{"compound": "Hf2Ir6B (hafnium iridium boride)", "space_group": "Fm-3m, no. 225", "method": "DFT (PBE)", "net spin moment [μ_B/atom]": 0.00}
{"compound": "Ba-Pd-Pb compound Ba2Pd2Pb", "space_group": "Fdd2, no. 43", "method": "r2SCAN meta-GGA", "net spin moment [μ_B/atom]": 0.00}
{"compound": "HgSeS2", "space_group": "P-421m", "method": "r2SCAN+rVV10", "net spin moment [μ_B/atom]": 0.00}
{"compound": "GeH3I", "space_group": "Cmc21, no. 36", "method": "rev-vdW-DF2", "net spin moment [μ_B/atom]": 0.00}
{"compound": "BaCa2P2 (barium calcium phosphide)", "space_group": "P-3m1, no. 164", "method": "r2SCAN meta-GGA", "net spin moment [μ_B/atom]": 0.00}
{"compound": "Cs2O4Sr", "space_group": "I-42d, no. 122", "method": "r2SCAN meta-GGA", "net spin moment [μ_B/atom]": 0.00}
{"compound": "SSeU", "space_group": "P-62m, no. 189", "observed": "SSeU (Pnma): net moment 0.363 μB/atom (at 2 K, by SQUID magnetometry, on a single crystal)", "method": "r2SCAN meta-GGA", "net spin moment [μ_B/atom]": 0.00}
{"compound": "Ge2La2Te", "space_group": "I4/mmm, no. 139", "method": "DFT (PBE)", "net spin moment [μ_B/atom]": 0.00}
{"compound": "barium calcium carbonate (BaCa(CO3)2)", "space_group": "R-3c, no. 167", "method": "PBE0", "net spin moment [μ_B/atom]": 0.00}
{"compound": "ScUO4 (scandium uranium oxide)", "space_group": "R-3m, no. 166", "method": "DFT (PBEsol)", "remark": "the magnetic order is undecided", "net spin moment [μ_B/atom]": 0.00}
{"compound": "thallium periodate (TlIO4)", "space_group": "I41/a, no. 88", "method": "r2SCAN meta-GGA", "net spin moment [μ_B/atom]": 0.00}
{"compound": "Yb-Hg-Sn compound YbHgSn", "space_group": "P63mc, no. 186", "method": "r2SCAN meta-GGA", "net spin moment [μ_B/atom]": 0.00}
{"compound": "CaMgIn", "space_group": "P-62m", "method": "DFT (PBE)", "net spin moment [μ_B/atom]": 0.00}
{"compound": "F4O3V2", "space_group": "Cc, no. 9", "method": "r2SCAN+U", "net spin moment [μ_B/atom]": 0.00}
{"compound": "CsZnGaTe3", "space_group": "C2221", "method": "r2SCAN meta-GGA", "net spin moment [μ_B/atom]": 0.00}
{"compound": "LiTiCl4 (lithium titanium chloride)", "space_group": "I-4m2, no. 119", "method": "r2SCAN+U", "net spin moment [μ_B/atom]": 0.00}
{"compound": "C-type CrP3O9", "space_group": "Cc", "method": "r2SCAN+U", "remark": "the magnetic order is undecided", "net spin moment [μ_B/atom]": 0.23}
{"compound": "BaCuN (barium copper nitride)", "space_group": "P42/mmc, no. 131", "method": "r2SCAN meta-GGA", "net spin moment [μ_B/atom]": 0.00}
{"compound": "B2Cu2S3Se", "space_group": "Pmn21, no. 31", "method": "DFT (PBE)", "net spin moment [μ_B/atom]": 0.00}
{"compound": "chromium(III) sulfate (Cr2(SO4)3)", "space_group": "R-3, no. 148", "method": "r2SCAN meta-GGA", "net spin moment [μ_B/atom]": 0.00}
{"compound": "Cs2NaTaTe4 (cesium sodium tantalum telluride)", "space_group": "I-4, no. 82", "method": "r2SCAN+rVV10", "net spin moment [μ_B/atom]": 0.00}
{"compound": "VCoP (vanadium cobalt phosphide)", "space_group": "Pnma, no. 62", "method": "r2SCAN meta-GGA", "net spin moment [μ_B/atom]": 0.00}
{"compound": "Cr2TiO5 (chromium titanium oxide)", "space_group": "Cc, no. 9", "method": "r2SCAN+rVV10", "net spin moment [μ_B/atom]": 0.00}
{"compound": "Mn-Cu compound MnCu", "space_group": "Pnma, no. 62", "method": "r2SCAN meta-GGA", "net spin moment [μ_B/atom]": 0.00}
{"compound": "CaCdUF8 (calcium cadmium uranium fluoride)", "space_group": "I-4m2, no. 119", "method": "r2SCAN meta-GGA", "remark": "the magnetic order is undecided", "net spin moment [μ_B/atom]": 0.18}
{"compound": "BaIr2SnGe (barium iridium tin germanide)", "space_group": "P4/nmm, no. 129", "method": "r2SCAN meta-GGA", "net spin moment [μ_B/atom]": 0.00}
{"compound": "Pt5SbSi", "space_group": "P4/mmm, no. 123", "method": "r2SCAN meta-GGA", "net spin moment [μ_B/atom]": 0.00}
{"compound": "PbGa2Br8 (lead gallium bromide)", "space_group": "C2/m, no. 12", "method": "rev-vdW-DF2", "net spin moment [μ_B/atom]": 0.00}
{"compound": "RaBaTi2S6", "space_group": "P3m1", "method": "r2SCAN meta-GGA", "net spin moment [μ_B/atom]": 0.00}
{"compound": "KCl3", "space_group": "Pm-3n", "method": "r2SCAN meta-GGA", "net spin moment [μ_B/atom]": 0.00}
{"compound": "As2Li2Si", "space_group": "P-4m2, no. 115", "method": "r2SCAN meta-GGA", "net spin moment [μ_B/atom]": 0.00}
{"compound": "Y-Pt-Al compound Y2Pt3Al", "space_group": "Immm, no. 71", "method": "r2SCAN meta-GGA", "net spin moment [μ_B/atom]": 0.00}